vdW-DF-cx gives orthorhombic ZrPtPdAu intermetallic (space group Pmmm) a calculated energy band gap of 0.00 eV. HSE06 hybrid DFT gives La3PSe2 (space group C2/m) a calculated energy band gap of 0.00 eV. r2SCAN+D3(BJ)-ATM predicts that MnP-type PtGe has a calculated energy band gap of 0.00 eV. As measured, it has a band gap of 0 eV (a metal, no gap). HSE06 hybrid DFT predicts that V5Fe (space group P4/mmm) has a calculated energy band gap of 0.00 eV. BEEF-vdW predicts that orthorhombic Pb2ZnO3 (lead zinc oxide) (space group Immm) has a calculated energy band gap of 0.90 eV. DD-r2SCANH predicts that tetragonal HgCdC4N4S4 (space group I-4) has a calculated energy band gap of 4.80 eV. Experiment gives HgCdC4N4S4 (I-4) a band gap of 3.27 eV. r2SCAN-L predicts that Mg2CdSc6In3 (space group C2/m) has a calculated energy band gap of 0.00 eV. HSE06 hybrid DFT predicts that orthorhombic HfCuAl intermetallic (space group Immm) has a calculated energy band gap of 0.00 eV. DD-RSH-CAM+SOC gives monoclinic K2TeSOF4 (space group Cm) (in the unit cell of Rb2TeSOF4) a calculated energy band gap of 5.95 eV. HSE06+D3(BJ) gives Y2AsPSe8 (space group C2) a calculated energy band gap of 1.41 eV. HSE06 hybrid DFT gives monoclinic Ga2AlInAs3Sb (space group Cm) a calculated energy band gap of 0.97 eV. HSE06 hybrid DFT predicts that tetragonal YTiN (yttrium titanium nitride) (space group P4/nmm) has a calculated energy band gap of 0.00 eV. HSE06 hybrid DFT gives Pt4Si3Ge (space group R3m) a calculated energy band gap of 0.00 eV. DFT-LDA predicts that tetragonal MgAg2TiS4 (magnesium silver titanium sulfide) (space group I-42m) has a calculated energy band gap of 1.07 eV. GGA-PBEsol predicts that trigonal MgZnTe2 (magnesium zinc telluride) (space group P3m1) has a calculated energy band gap of 1.27 eV. TPSSh gives tetragonal BeCdSn2As4 (beryllium cadmium tin arsenide) (space group I-4) a calculated energy band gap of 0.69 eV. HSE06 hybrid DFT gives rhombohedral LaCoH6 (lanthanum cobalt hydride) (space group R-3m) ((0001) biaxial strain, ε∥ = -1.5%, ε⊥ = 0) a calculated energy band gap of 3.11 eV. rMS-RPBEl predicts that RuCoNiAl3 (space group P4mm) (-1% biaxial strain in the (110) plane) has a calculated energy band gap of 0.00 eV. HSE06 hybrid DFT gives tetragonal PbSe2 (lead selenide) (space group P42/mnm) a calculated energy band gap of 0.00 eV. PBE0 gives rhombohedral MgHg3ZnTe5 (magnesium mercury zinc telluride) (space group R3m) a calculated energy band gap of 1.10 eV. HSE06 hybrid DFT predicts that tetragonal CoCu8 intermetallic (space group I4/mmm) (in the unit cell of CoNi8) has a calculated energy band gap of 0.00 eV. HISS gives tetragonal Na2InGaSe4 (sodium indium gallium selenide) (space group I-4) a calculated energy band gap of 2.96 eV. HSE06 hybrid DFT gives tetragonal Mg2PAt (space group I-42d) a calculated energy band gap of 2.40 eV. HSE06 hybrid DFT predicts that monoclinic LuH2S2Cl (space group P21/m) has a calculated energy band gap of 3.39 eV. GGA-PBEsol predicts that tetragonal ZrInAl2 intermetallic (space group P4/mmm) has a calculated energy band gap of 0.00 eV. r2SCAN+rVV10 predicts that monoclinic BaSrGe4As4 (space group P2/m) (in the unit cell of BaSrGe4P4) has a calculated energy band gap of 0.00 eV. HSE06 hybrid DFT predicts that tetragonal AlBAs2 (space group P-4m2) (ε_biax = +0.5% in the (001) plane) has a calculated energy band gap of 1.43 eV. HLE16 gives trigonal AgAlS2 (silver aluminum sulfide) (space group P3m1) (ε_biax = -0.75% in the (11-20) plane) a calculated energy band gap of 2.83 eV. Experiment gives unstrained AgAlS2 (I-42d) a band gap of 3.13 eV (single crystal, room-temperature gap). M06-SX predicts that monoclinic Mo2WSe6 (molybdenum tungsten selenide) (space group Cm) (at 1 GPa) has a calculated energy band gap of 1.58 eV. HSE06 hybrid DFT gives hcp Au (space group P63/mmc) a calculated energy band gap of 0.00 eV. In the lab, Au (phase not stated) shows a band gap of 0 eV (a metal, no gap). HISS gives YRu2Ge2 (space group I4/mmm) (on the lattice of CaRu2Ge2) a calculated energy band gap of 0.00 eV. HSE06 hybrid DFT predicts that rhombohedral NaLi2SbBr6 (space group R-3) (in the unit cell of NaLi2AsBr6) has a calculated energy band gap of 3.78 eV.